NaMg4As3 [R-3m]; hybrid DFT (HSE06); calculated energy band gap: 1.6 eV
Li7N2F [C2/c]; DFT-PBE; calculated energy band gap: 1.1 eV
Al(OH)F2 [Pnma]; DFT-PBE; calculated energy band gap: 5.6 eV
TlInI2 [Amm2]; DD-RSH-CAM with spin-orbit coupling; calculated energy band gap: 1.8 eV
Rb2Sr2U2O9 [P-3m1]; r2SCANh; calculated energy band gap: 3.2 eV
rock-salt thallium(I) iodide; DFT-PBE; calculated energy band gap: 2.2 eV [lab value: TlI (Cmcm): band gap = 2.87 eV (single crystal, 2 K, polarised reflectance)]
K2HgSe4 [I-42d]; hybrid DFT (HSE06); calculated energy band gap: 2.3 eV
KGd3S5 [Cmcm]; DFT-PBE; calculated energy band gap: 1.0 eV
CaHgHf2O6 [Pmn2_1]; r2SCANh; calculated energy band gap: 3.1 eV
K2ZnBr4 [P21]; hybrid DFT (HSE06); calculated energy band gap: 5.0 eV
Ba3Lu2WO9 [P-3m1]; r2SCANh; calculated energy band gap: 3.6 eV
PtInI7 [P-1]; hybrid DFT (HSE06); calculated energy band gap: 1.5 eV